Crystal & Symmetry & System & experiment & Method & Remark & Electron effective mass [m_e] \\
\hline
Sb3N5 & Cmcm & -1.2% uniaxial strain along [001] & - & AM05 & doubtful: the gap is so narrow that the bands may be inverted & 0.09 \\
MgCl2 & P42/mnm & -2% biaxial strain in the (001) plane & - & GGA-PBE & - & 0.37 \\
α-Si3N4 & P31c & -2% biaxial strain in the (0001) plane & Si3N4 (amorphous): electron mass = 0.5 m_e (film, approximate value) & GGA-PBE & - & 0.74 \\
K3NbO8 & I-42m & - & - & GGA-PBE & - & 2.48 \\
thortveitite-type In2Si2O7 & - & on the lattice of Y2Si2O7 & - & r²SCAN & - & 0.35 \\
HfSi3C4 & P3m1 & - & - & GGA-PBEsol & - & 0.42 \\
AuLiTe4 & P2/c & - & - & r²SCAN & - & 0.22 \\
ordered GaTe0.75Se0.25 & P3m1 & +0.75% biaxial strain in the (0001) plane & - & PBE+D3(BJ) & doubtful: the gap is so narrow that the bands may be inverted & 0.09 \\
ordered Cd0.75Zn0.25Se & Pm & +1.6% uniaxial strain along [100] & - & DFT-LDA & - & 0.05 \\
Mg2CdZn2O5 & R3m & -1% uniaxial strain along [11-20] & - & DFT-LDA & - & 0.21 \\
ordered NaTa0.5Nb0.5O3 & R-3 & - & - & GGA-PBEsol & doubtful & 0.47 \\
SiGeO4 & F-43m & - & - & MS2 & - & 0.46 \\
ordered Zr0.75Hf0.25O2 & Pmm2 & - & - & revPBE & - & 0.81 \\
Cs6OCl4 & R-3c & +1% uniaxial strain along [0001] & - & GGA-PBEsol & - & 0.39 \\
MgZn5Se3Te3 & P3m1 & - & - & PBE+D3(BJ) & - & 0.11 \\
wurtzite InP & P63mc & - & InP (P63mc): electron mass = 0.078 m_e (nanostructure, along c, magneto-photoluminescence up to 29 T) & r²SCAN & - & 0.08 \\